With MACE-MPA-0 (machine-learned potential), we obtain for LaMg₂SbO₆ [R3̄, No. 148] (remark: without LO-TO splitting) a highest zone-center phonon frequency of 677 cm⁻¹.

Calculations on RhCoLi₂O₄ [C2/m, No. 12] with PET-OMat-S (machine-learned potential) (remark: without LO-TO splitting) yield a highest zone-center phonon frequency of 547 cm⁻¹.

With DFT-r2SCAN, we obtain for Cd2SeTe [P3m1] (+3% biaxial strain in the (0001) plane) (remark: without LO-TO splitting) a highest zone-center phonon frequency of 170 cm⁻¹.

Calculations on Sc₄ZnMgO₈ [F4̄3m, No. 216] with rigid-ion Morse (force field) (remark: without LO-TO splitting) yield a highest zone-center phonon frequency of 740 cm⁻¹.

Calculations on ZnHg₂S₂Se [P3m1, No. 156] (-3% uniaxial strain along [1-100]) with DFT-PBE (remark: without LO-TO splitting) yield a highest zone-center phonon frequency of 275 cm⁻¹.

With EAM (force field), we obtain for Ni₃Pd₅ [Cmm2, No. 35] (remark: without LO-TO splitting) a highest zone-center phonon frequency of 243 cm⁻¹.

Measurements on MoSe2 (2H, P63/mmc) find a highest zone-centre phonon of 353 cm⁻¹ (few layers, film, 2 layers, 300 K, confocal Raman). Calculations on 3R-molybdenum diselenide with PBE+D3(BJ) (remark: without LO-TO splitting) yield a highest zone-center phonon frequency of 346 cm⁻¹.

As measured, Si0.5Ge0.5 (diamond-type random alloy, Fd-3m) has a highest zone-centre phonon of 490 cm⁻¹ (film, 300 K, Raman scattering). With DFT-PBEsol, we obtain for ordered Si₀.₅Ge₀.₅ [P3m1, No. 156] (remark: without LO-TO splitting) a highest zone-center phonon frequency of 476 cm⁻¹.

With GFN1-xTB (tight binding), we obtain for MoWS₂Se₂ [P6̄m2, No. 187] (remark: without LO-TO splitting) a highest zone-center phonon frequency of 436 cm⁻¹.

Calculations on 1T-PtSe2 [P-3m1] (-1% uniaxial strain along [1-100]) with optB88-vdW (remark: doubtful: it relaxed to a cell whose proportions differ from the given one's by over 8%; without LO-TO splitting) yield a highest zone-center phonon frequency of 217 cm⁻¹.

In experiments on unstrained BN (hexagonal, AA' stacking, P63/mmc), the highest zone-centre phonon is 1367 cm⁻¹ (infrared spectroscopy). Calculations on BN [P-6m2] (-1.5% uniaxial strain along [11-20]) with rev-vdW-DF2 (remark: without LO-TO splitting) yield a highest zone-center phonon frequency of 1386 cm⁻¹.

With DFT-PBEsol, we obtain for BiScO₄ [I4̄, No. 82] (remark: without LO-TO splitting) a highest zone-center phonon frequency of 787 cm⁻¹.